FeB-type TiSi, +1% uniaxial strain along [100] / PBEsol / density of states within about 0.2 eV of the Fermi level 0.322 states/eV per atom
PdAgAl4 [P4/mmm], on the lattice of PdCuAl4 / SCAN / density of states within about 0.2 eV of the Fermi level 0.303 states/eV per atom
CrWN2 [P-6m2] / PBE / density of states within about 0.2 eV of the Fermi level 0.743 states/eV per atom / mean Fermi velocity 2.475 10⁵ m/s / spin polarisation near the Fermi level 55.91 % / largest spin moment on one atom 1.359 μB
Pb3ZnTe4 [R-3m], at 6 GPa / r2SCAN (remark: doubtful) / density of states within about 0.2 eV of the Fermi level 0.048 states/eV per atom
ScPdSn [F-43m] / LDA / density of states within about 0.2 eV of the Fermi level 0.946 states/eV per atom / mean Fermi velocity 3.286 10⁵ m/s / shear modulus (Hill average) 36.10 GPa / Young's modulus (Hill average) 97.91 GPa / elastic constant C11 167.0 GPa / elastic constant C12 86.77 GPa
Sc3Nb3Bi2 [Amm2], at 2 GPa / PBE / density of states within about 0.2 eV of the Fermi level 0.904 states/eV per atom
EuCo2As2 [I4/mmm] / r2SCAN (remark: doubtful) / density of states within about 0.2 eV of the Fermi level 0.802 states/eV per atom / spin polarisation near the Fermi level 42.96 %
ZnAl2GeO6 [P-6m2] / LDA / density of states within about 0.2 eV of the Fermi level 0.072 states/eV per atom
PdNiSi2 [Pmn21] / LDA / density of states within about 0.2 eV of the Fermi level 0.292 states/eV per atom
HfNb4C2N3 [R3m], +0.8% biaxial strain in the (0001) plane / r²SCAN+rVV10 / density of states within about 0.2 eV of the Fermi level 0.334 states/eV per atom
BaNiS2 [P4/nmm], +2% uniaxial strain along [110] / RPBE (remark: doubtful) / density of states within about 0.2 eV of the Fermi level 0.492 states/eV per atom
HfMo3N4 [P2/m], -3% biaxial strain in the (001) plane / PBEsol / density of states within about 0.2 eV of the Fermi level 0.422 states/eV per atom
face-centered cubic Co / vdW-DF-cx / density of states within about 0.2 eV of the Fermi level 1.157 states/eV per atom / mean Fermi velocity 3.695 10⁵ m/s / spin polarisation near the Fermi level -74.01 % / shear modulus (Hill average) 112.0 GPa / Young's modulus (Hill average) 289.4 GPa / elastic constant C11 319.3 GPa; vs lab value: Young's modulus = 199.7 GPa (β (fcc), 298 K), C11 = 225 GPa (298 K); Co (P63/mmc): shear modulus = 75 GPa
Pt4GeSi3 [Pm], +2% uniaxial strain along [100], other dimensions held / LDA / density of states within about 0.2 eV of the Fermi level 0.240 states/eV per atom / energy relative to the unstrained cell 4.897 meV/atom / uniaxial stress, positive in tension 4.925 GPa
CaTiB4C4 [P4/m] / PBEsol / density of states within about 0.2 eV of the Fermi level 0.133 states/eV per atom
TaWC2 [P4/mmm] / PBE / density of states within about 0.2 eV of the Fermi level 0.397 states/eV per atom / mean Fermi velocity 8.343 10⁵ m/s
NaPt3C [P6/mmm] / PBEsol / density of states within about 0.2 eV of the Fermi level 0.207 states/eV per atom
TiGeSi [C2/c], +0.8% biaxial strain in the (001) plane / PBEsol / density of states within about 0.2 eV of the Fermi level 0.358 states/eV per atom / energy relative to the unstrained cell 1.348 meV/atom / mean in-plane stress, positive in tension 2.383 GPa
CSi7 [Amm2] / r2SCAN / density of states within about 0.2 eV of the Fermi level 0.054 states/eV per atom
WC-type MoN, +1% uniaxial strain along [1-100] / AM05 / density of states within about 0.2 eV of the Fermi level 0.536 states/eV per atom / mean Fermi velocity 6.333 10⁵ m/s
Hf2Nb2VC5 [R3m], at 3 GPa / PBE / density of states within about 0.2 eV of the Fermi level 0.334 states/eV per atom
Sb2S2Te [I4/mmm] / PBEsol (remark: doubtful) / density of states within about 0.2 eV of the Fermi level 0.134 states/eV per atom
Ta3Nb3Pb2 [R32] / LDA / density of states within about 0.2 eV of the Fermi level 1.229 states/eV per atom
Se [C2/m], at 6 GPa / PBEsol (remark: doubtful: the k-mesh, or the interpolation on it, may be too coarse) / density of states within about 0.2 eV of the Fermi level 0.127 states/eV per atom
TaAg [P4/nmm] / optB88-vdW / density of states within about 0.2 eV of the Fermi level 0.783 states/eV per atom / mean Fermi velocity 4.296 10⁵ m/s
Sb3GaAs4 [P3m1] / PBE / density of states within about 0.2 eV of the Fermi level 0.319 states/eV per atom
CoPd3 [P4/mmm] / r2SCAN / density of states within about 0.2 eV of the Fermi level 0.819 states/eV per atom / mean Fermi velocity 3.709 10⁵ m/s / spin polarisation near the Fermi level -61.60 % / largest spin moment on one atom 2.282 μB; vs lab value: CoPd3 (alloy, Fm-3m): ordered moment = 2 μB (for Co, neutron diffuse scattering)
Hf2S [P63/mmc], -0.8% biaxial strain in the (0001) plane / SCAN / density of states within about 0.2 eV of the Fermi level 0.403 states/eV per atom
half-Heusler MgCuBi / revPBE / density of states within about 0.2 eV of the Fermi level 0.191 states/eV per atom / mean Fermi velocity 7.696 10⁵ m/s
SrCaMn2O5 [Pmmm] / revPBE / density of states within about 0.2 eV of the Fermi level 0.117 states/eV per atom / spin polarisation near the Fermi level 40.91 % / largest spin moment on one atom 3.136 μB
KCuMoN2 [P-4m2], -1% uniaxial strain along [100] / BLYP / density of states within about 0.2 eV of the Fermi level 0.566 states/eV per atom
cubic BaNbO3, +4.5% shear strain between [110] and [001] / PBE / density of states within about 0.2 eV of the Fermi level 0.249 states/eV per atom / energy relative to the unstrained cell 7.198 meV/atom / shear stress 3.660 GPa